Simulation summary

## ordered In0.4Ga0.6N (space group Imm2), neutral v_{Ga} (site 2 of 2), supercell of 30 atoms
DSH results
remark: doubtful
computed largest energy gap near the Fermi level: 1.567 eV
computed ε(lowest unoccupied) − ε(highest occupied): 1.567 eV
observed: In0.4Ga0.6N (alloy, P63mc): band gap 2.05 eV (film, optical transmission)

## Cr2O3 (space group Immm), (010) surface, 5.8 Å film
PBEsol+SOC results
remark: not the ground state
work function: 4.21 eV
observed: Cr2O3 (R-3c): work function 5 eV (approximate, Cr-deficient, p-type)

## Hf4ZnN3 (space group P63/mmc), F_{N} (site 2 of 2), 1 out of 18
PBEsol results
electronic density of states near the Fermi level (within about 0.4 eV): 0.349 states/eV per atom

## Pt2Ag (space group P-3m1), (10-11)-oriented surface, film thickness 13.6 Å
LDA results
remark: doubtful: it includes the strain energy of another functional's geometry
specific surface energy: 2.04 J/m^2

## perovskite LuGaO3 (space group Pnma)
LDA results
remark: doubtful: it includes the strain energy of another functional's geometry
heat of formation: -3.04 eV atom⁻¹

## MoOCl4 (molybdenum(VI) tetrachloride oxide) (space group I4)
rev-vdW-DF2 results
remark: doubtful
mh* (harmonic average over directions): 5.402 m0

## Mn2V3O8 (space group C2/m)
r²SCAN results
degree of spin polarisation around EF: 98.32 %
largest local spin magnetic moment μ_spin: 4.226 μB

## Hf3TiSSe7 (space group P3m1), neutral Ti_{Hf} (site 2 of 3), supercell size: 36 atoms, reference: pure elements
PET-OMAD-S+D3(BJ) (machine-learned potential) results
defect formation enthalpy ΔHf: 0.60 eV

## HfTi4C2N3 (space group I4mm)
SevenNet-l3i5 (machine-learned potential) results
heat of formation: -1.45 eV atom⁻¹

## ReCr2O6 (space group P42/mnm), (100)-oriented surface, film thickness 4.5 Å
HSE06 results
magnetization M: 0.78 μB/atom

## Sr2CuGaO3S (space group P4/nmm), (100)-oriented surface, film thickness 7.7 Å
PBEsol results
specific surface energy: 0.89 J/m^2

## super-Cmcm indium(III) antimonide, Bi_{In} (site 2 of 2), 1 out of 12
PBEsol results
ΔE_sub: 0.28 eV

## InAu2SbBi2 (space group R3m), (11-20)-oriented surface, film thickness 4.7 Å
PET-OMat-S (machine-learned potential) results
specific surface energy: 0.31 J/m^2

## LaAuGe (space group P-6m2)
HSE06 results
electronic density of states near the Fermi level (within about 0.4 eV): 0.452 states/eV per atom

## Nb4WCr3N4 (space group Amm2), neutral v_{Nb} (site 2 of 3), supercell of 24 atoms
r²SCAN results
avg. 1NN radial relaxation around the defect (+ outward, − inward): 0.061 angstrom
greatest distance moved by any host atom: 0.092 angstrom

## CuBC4N4 (copper(I) tetracyanoborate) (space group P-43m), Ru_{Cu}, 1 out of 4
r²SCAN results
total spin moment per cell: 3 μB
largest local spin magnetic moment μ_spin: 1.846 μB

## D019 Fe3Ga, (10-10)-oriented surface, film thickness 4.4 Å
HSEsol results
remark: doubtful: it includes the strain energy of another functional's geometry
specific surface energy: 1.82 J/m^2

## CsMgAgSe2 (space group C2/m)
r²SCAN results
a: 6.407 angstrom
lattice parameter b: 14.73 angstrom
c lattice constant: 6.464 angstrom

## La2Fe2GeSi (space group P4mm), neutral v_{Ge}, supercell size: 24 atoms, reference: pure elements
HSE06 results
remark: doubtful: it includes the strain energy of another functional's geometry
defect formation enthalpy ΔHf: 3.89 eV

## As2Se3 (arsenic selenide) (space group P-3m1)
HSE06+D3 results
a: 3.740 angstrom
c lattice constant: 9.596 angstrom
theoretical density: 5.526 g/cc
mean NN distance: 2.632 angstrom
mean interlayer spacing ⟨d⟩: 9.596 angstrom
observed: As2Se3 (amorphous, glass): density 4.69 g/cm³

## Zr2WGe2 (space group P4/mbm), (100) surface, 6.8 Å film
PBEsol results
work function: 4.00 eV

## Pt2CuAl (space group Pmmm), neutral v_{Pt}, supercell of 32 atoms
MVS results
electronic density of states near the Fermi level (within about 0.4 eV): 0.243 states/eV per atom

## BaMg2As2O8 (space group R-3), Sn substituting for As, 1 in 8
r2SCAN+D3(BJ)-ATM results
total spin moment per cell: 1 μB
largest local spin magnetic moment μ_spin: 0.607 μB

## ZrV4Mo (space group F-43m), neutral Va_{V}, supercell size: 24 atoms, reference: pure elements
vdW-DF3-opt2 results
remark: doubtful: it includes the strain energy of another functional's geometry
defect formation enthalpy ΔHf: 2.51 eV

## InTaO4 (indium tantalate) (space group C2/m)
HSE06 results
median optical excitation energy: 9.689 eV

## Y3ScAl4 (space group P4/mmm), (110)-oriented surface, film thickness 9.9 Å
HSEsol results
remark: doubtful: it includes the strain energy of another functional's geometry
specific surface energy: 1.27 J/m^2

## HfO2 (hafnia) (space group P42/nmc), W_{Hf}, 1 out of 16
HSE06 results
a: 3.571 angstrom
c lattice constant: 5.157 angstrom
average distance from the impurity site to the 4 nearest atoms: 2.024 angstrom
atomic volume change ΔΩ/Ω0: -0.822 %

## La6Co2Pd (space group P-31m)
PET-OMat-S (machine-learned potential) results
bulk modulus B0: 22 GPa

## Ti3InS6 (space group P-3m1), neutral v_{Ti} (site 2 of 2), supercell size: 30 atoms, reference: pure elements
r²SCAN results
remark: doubtful: it includes the strain energy of another functional's geometry
defect formation enthalpy ΔHf: 3.47 eV

## ordered Zr0.6Ti0.4N (space group I4/mmm)
r2SCAN+D3(BJ)-ATM results
electronic density of states near the Fermi level (within about 0.2 eV): 0.392 states/eV per atom

## L12 TiPd3 (space group Pm-3m), Pt substituting for Ti, 1 in 8
LAK results
remark: doubtful: it includes the strain energy of another functional's geometry
ΔE_sub: 1.38 eV

## Hf4TeSe3 (space group C2)
LDA results
remark: doubtful: it includes the strain energy of another functional's geometry
E_mix (ref. HfSe and HfTe, both I41md): 41.57 meV per atom